When SbSiTe3 (R-3) is measured, the band gap is 0.6 eV (powder, optical absorption edge).
Q: What does DFT-HSE06 give for SbSiTe3 [R-3]?
A: The calculated band gap is 0.71 eV.